DFT results

formula & space group & case & observed & method & remark & result \\
\hline
tetragonal ordered Zr$_{0.5}$Ti$_{0.5}$O$_{2}$(100) surface & P$\bar{4}$2$_{1}$m & 9.4 Å thin film & bulk Zr0.5Ti0.5O2 (alloy, Pbcn): band gap 3.65 eV (diffuse reflectance at room temperature) & hybrid DFT (HSE06) & - & computed band gap 4.60 eV \\
tetragonal SrMnSi & P4/nmm & - & - & PET-OMat-S (machine-learned potential) & doubtful: it relaxed to a cell whose proportions differ from the given one's by over 8% & volume 23.4 Å³/atom \\
Co2Ga3Sn & Fmm2 & - & - & DFT (r2SCAN) & - & volume 15.5 Å³/atom \\
tavorite-type VPO$_{4}$F & - & neutral vanadium monovacancy, supercell of 28 atoms & - & TM & - & net spin moment of the cell 0.999 μB; largest spin moment on one atom 0.266 μB \\
BaPtAl2 & Cmcm & (001) surface, 7.3 Å film & - & rMS-RPBEl & doubtful & density of states within about 0.2 eV of the Fermi level 0.682 states/eV per atom \\
Ag2MoBr6 & - & neutral Ag-on-Mo antisite in a sheet, 36-atom cell & - & DFT (r2SCAN) & - & height between the outermost atoms 3.408 Å; mean outward shift of the defect site's first shell of neighbours 0.200 Å; largest shift of a host atom 0.444 Å \\
MgCdZn2Se4 & Pmm2 & neutral Zn-on-Cd antisite, 32-atom cell & - & hybrid DFT (HSE06) & - & computed widest gap near the Fermi level 2.272 eV; computed gap between filled and empty levels 2.272 eV \\
tetragonal ordered Mg$_{0.5}$Hg$_{0.5}$Se(110) surface & I$\bar{4}$2d & 6.4 Å thin film & - & DFT (PBEsol) & - & surface energy 0.36 J/m2 \\